compound	space group	system	theory	remark	calculated energy gap [eV]	experiment
orthorhombic TiMoSi2	Pmn21	[001], [100] shear strain component = +1.5%	PBEsol	-	0.00	-
orthorhombic InNbTe4	Imma	-	HSE06	-	0.00	-
Al2O3	P-4m2	-	AM05+U	-	0.26	Al2O3 (α, R-3c): band gap 8.8 eV (direct)
defect chalcopyrite HgAl2Se4	-	(110) biaxial strain, ε = -1.5%	HSE06@PBE	-	2.34	-
orthorhombic CuSbS2	Pnma	uniaxial strain ε = -0.5% along [001]	RPBE	-	0.77	CuSbS2 (Pnma): band gap 1.5 eV (direct, p-type)
AuCuO	Cmme	at 3 GPa	GW (G₀W₀@PBE)	doubtful: the gap is so narrow that the bands may be crossed or inverted	0.06	-
ordered ZrS0.5Se1.5	-	2D sheet	GFN1-xTB (tight binding)	-	0.71	-
clinopyroxene MgGeO3	C2/c	at 4.5 GPa	PBE	-	2.54	MgGeO3 (Pbca) at ambient pressure: optical gap 5.68 eV (polycrystal, 295 K, diffuse reflectance)